## Sn₄Fe [P4/mcc], +1.5% (001) biaxial strain, out-of-plane dimension fixed
optB88-vdW results
remark: doubtful
near-Fermi-level density of states (DOS, window half-width ≈ 0.2 eV): 0.435 states/eV per atom

## copper iron sulfide (CuFeS₂) [I4̄], uniaxial strain ε = +4.5% along [001]
optB88-vdW results
near-Fermi-level density of states (DOS, window half-width ≈ 0.2 eV): 0.306 states/eV per atom
maximum local spin moment: 2.782 μB
lab value: unstrained CuFeS2 (chalcopyrite, tetragonal, I-42d): ordered moment = 3.23 μB (for Fe, 300 K, powder neutron diffraction)

## Sc₄AsSe₃ [Cmmm], uniaxial strain ε = +1.5% along [010]
PBEsol results
near-Fermi-level density of states (DOS, window half-width ≈ 0.2 eV): 0.472 states/eV per atom
strain energy Es: 2.415 meV per atom
uniaxial normal stress (compression negative): 2.799 GPa

## RhFeTi₄ [P4/mmm]
MS2 results
near-Fermi-level density of states (DOS, window half-width ≈ 0.2 eV): 0.770 states/eV per atom

## SnPt₂Y [P6₃/mmc]
r2SCAN+rVV10 results
near-Fermi-level density of states (DOS, window half-width ≈ 0.2 eV): 0.414 states/eV per atom

## Co₅Ir [P6̄2m], shear strain of +3.6% between the [11̄00] and [0001] directions
r2SCAN-L results
near-Fermi-level density of states (DOS, window half-width ≈ 0.2 eV): 0.948 states/eV per atom
spin polarization near the Fermi level: -38.15 %
maximum local spin moment: 1.746 μB

## CuRuTi [Cmcm]
r2SCAN results
near-Fermi-level density of states (DOS, window half-width ≈ 0.2 eV): 0.567 states/eV per atom

## Ti₆O [P3̄1m], uniaxial strain ε = -1% along [0001]
HSE06 results
near-Fermi-level density of states (DOS, window half-width ≈ 0.2 eV): 0.453 states/eV per atom

## Cd6Cu [R-3], on the lattice of Ag6Cu
r2SCAN+SOC results
near-Fermi-level density of states (DOS, window half-width ≈ 0.2 eV): 0.296 states/eV per atom

## Sn₂InCuO₆ [R3], uniaxial strain ε = -1.5% along [0001]
r2SCAN results
near-Fermi-level density of states (DOS, window half-width ≈ 0.2 eV): 0.750 states/eV per atom
strain energy Es: 1.235 meV per atom
uniaxial normal stress (compression negative): -1.889 GPa

## GaZnCu₂Te₄ [I4̄], uniaxial strain ε = +0.5% along [100]
PBEsol results
near-Fermi-level density of states (DOS, window half-width ≈ 0.2 eV): 0.417 states/eV per atom
strain energy Es: 0.131 meV per atom
uniaxial normal stress (compression negative): 0.297 GPa

## Sn₃Si₂C₃ [Fmm2]
LDA results
near-Fermi-level density of states (DOS, window half-width ≈ 0.2 eV): 0.513 states/eV per atom

## AlNiCo₂ [Fm3̄m], uniaxial strain ∥ [111]: +1.6%, transverse dimensions constant
BEEF-vdW results
near-Fermi-level density of states (DOS, window half-width ≈ 0.2 eV): 0.800 states/eV per atom
mean carrier speed at the Fermi energy: 2.632 10⁵ m/s
spin polarization near the Fermi level: -40.36 %
maximum local spin moment: 1.151 μB
strain energy Es: 3.063 meV per atom
uniaxial normal stress (compression negative): 5.494 GPa

## WIn2OF5 [I4mm], at 3 GPa
PBEsol results
near-Fermi-level density of states (DOS, window half-width ≈ 0.2 eV): 0.595 states/eV per atom

## manganese aluminum boride MAB phase [Cmmm], +2.4% (001) biaxial strain, out-of-plane dimension fixed
r2SCAN results
near-Fermi-level density of states (DOS, window half-width ≈ 0.2 eV): 0.748 states/eV per atom
spin polarization near the Fermi level: -43.07 %
maximum local spin moment: 2.232 μB
strain energy Es: 33.83 meV per atom
half-trace of the in-plane stress tensor (compression negative): -2.587 GPa
lab value: unstrained Mn2AlB2 (Cmmm): ordered moment = 0.71 μB (for Mn, at 1.6 K, by neutron diffraction)

## Co4Al3Si [R3], +5.4% shear strain between [1-100] and [0001]
r2SCAN results
near-Fermi-level density of states (DOS, window half-width ≈ 0.2 eV): 0.744 states/eV per atom
strain energy Es: 11.01 meV per atom
σ_shear: 5.597 GPa

## RuEuAs [P4/nmm]
LDA (VWN) results
near-Fermi-level density of states (DOS, window half-width ≈ 0.2 eV): 1.249 states/eV per atom
spin polarization near the Fermi level: 29.10 %
maximum local spin moment: 6.733 μB

## Au₈Ti [I4/mmm]
r2SCAN results
near-Fermi-level density of states (DOS, window half-width ≈ 0.2 eV): 0.647 states/eV per atom

## D022 titanium trialuminide
PBEsol results
near-Fermi-level density of states (DOS, window half-width ≈ 0.2 eV): 0.440 states/eV per atom
mean carrier speed at the Fermi energy: 4.595 10⁵ m/s

## NiLi2CuO4 [P2/m]
r2SCAN results
near-Fermi-level density of states (DOS, window half-width ≈ 0.2 eV): 0.260 states/eV per atom
spin polarization near the Fermi level: 9.26 %
maximum local spin moment: 0.914 μB

## HgPb₃Te₄ [P4/mmm], under 4 GPa
vdW-DF-cx results
remark: doubtful: the average over energy may be far from the value at the Fermi level itself, and can even change the other way
near-Fermi-level density of states (DOS, window half-width ≈ 0.2 eV): 0.283 states/eV per atom

## rock-salt yttrium monoselenide
SOGGA11 results
near-Fermi-level density of states (DOS, window half-width ≈ 0.2 eV): 0.493 states/eV per atom
mean carrier speed at the Fermi energy: 8.602 10⁵ m/s

## PdPt₂LaCa₂Ge₃ [Amm2]
PBEsol results
near-Fermi-level density of states (DOS, window half-width ≈ 0.2 eV): 0.513 states/eV per atom
Voigt–Reuss–Hill shear modulus: 39.82 GPa
Hill-averaged Young's modulus: 105.0 GPa
isotropic Poisson ratio (VRH): 0.318
speed of sound (longitudinal, polycrystalline): 4.135 km/s
vt (polycrystal): 2.135 km/s

## CuCr₃Ta₂ [R3̄m]
r2SCAN-L results
near-Fermi-level density of states (DOS, window half-width ≈ 0.2 eV): 0.978 states/eV per atom